Crystal & Symmetry & Case & Theory & Remark & Result & expt. \\
\hline
Ga$_{5}$Al$_{7}$ & C2/m & (100)-oriented surface, 13.1 Å thick & r2SCAN+D4+SOC & doubtful & N(E) within ~0.2 eV of E$_{F}$ 0.342 states/eV per atom & - \\
La5NiTe2 & Pbam & (010) surface, 12.5 Å film & hybrid DFT (HSE06) & doubtful: it includes the strain energy of another functional's geometry & γ$_{surf}$ 0.7 J/m^2 & - \\
LaBiO$_{2}$Te & I4mm & neutral Bi on the La site (Bi$_{La}$), vs. pure elements, 25 atoms/cell & hybrid DFT (HSE06) & - & formation energy 5.8 eV & - \\
VNiSi & Pnma & (100)-oriented surface, 8.9 Å thick & PBEsol+SOC & - & calculated band gap E$_{g}$ 0.0 eV & - \\
Mo$_{2}$O$_{3}$ (molybdenum sesquioxide) & R$\bar{3}$c & - & SOGGA & doubtful: it includes the strain energy of another functional's geometry & enthalpy of formation -1.8 eV/atom & - \\
CaYPt$_{4}$Sn$_{2}$ & P$\bar{6}$m2 & (11$\bar{2}$0)-oriented surface, 6.8 Å thick & hybrid DFT (HSE06) & doubtful & N(E) within ~0.2 eV of E$_{F}$ 0.394 states/eV per atom & - \\
Sr$_{2}$HfTe$_{4}$ & Pbam & - & DFT (r2SCAN) & - & conduction-band effective mass 0.46 m₀ & - \\
SnZrNb$_{2}$S$_{8}$ & P2/m & neutral interstitial Nb (Nb$_{i}$), periodic cell with 24 atoms & DFT (r2SCAN) & - & N(E) within ~0.4 eV of E$_{F}$ 0.470 states/eV per atom & - \\
Ti$_{8}$Al & I4/mmm & (001)-oriented surface, 3.9 Å thick & DFT (PBEsol) & - & N(E) within ~0.2 eV of E$_{F}$ 1.183 states/eV per atom & - \\
MgZrTiO$_{5}$ & Cmc2$_{1}$ & Sc substitutional on Ti (Sc$_{Ti}$), 1-in-6 replacement & Hartree-Fock & - & total magnetization of the cell 1 μ_B; max. atomic spin moment m$_{s}$ 0.902 μ_B & - \\
NpS (neptunium monosulfide) & Fm$\bar{3}$m & - & LDA+U & - & N(E) within ~0.4 eV of E$_{F}$ 1.217 states/eV per atom; degree of spin polarisation around E$_{F}$ 72.14 %; max. atomic spin moment m$_{s}$ 3.665 μ_B & ordered moment = 0.9 μB (for Np) \\
Ba$_{4}$PdAu & C2/c & - & DFT (r2SCAN) & - & N(E) within ~0.4 eV of E$_{F}$ 0.787 states/eV per atom & - \\
IrGe$_{4}$ & P3$_{1}$21 & Ru substitutional on Ir (Ru$_{Ir}$), 1-in-6 replacement & DFT (r2SCAN) & - & lattice parameter a 6.237 Å; lattice parameter c 7.803 Å; average nearest-neighbor distance at the 8-coordinate dopant site 2.528 Å; change in cell volume per atom -0.017 % & - \\
Pt$_{2}$Pd$_{5}$Al & Pbam & neutral Pt vacancy (V$_{Pt}$), vs. pure elements, 32 atoms/cell & r2SCAN+SOC & doubtful: it includes the strain energy of another functional's geometry & formation energy 1.3 eV & - \\
Y$_{6}$Al$_{2}$N & Fm$\bar{3}$m & (111)-oriented surface, 11.0 Å thick & hybrid DFT (HSE06) & - & WF 3.5 eV & - \\
HfSn2GeO8 & Immm & (010) surface, 10.0 Å film & LAK & doubtful: it includes the strain energy of another functional's geometry & γ$_{surf}$ 1.3 J/m^2 & - \\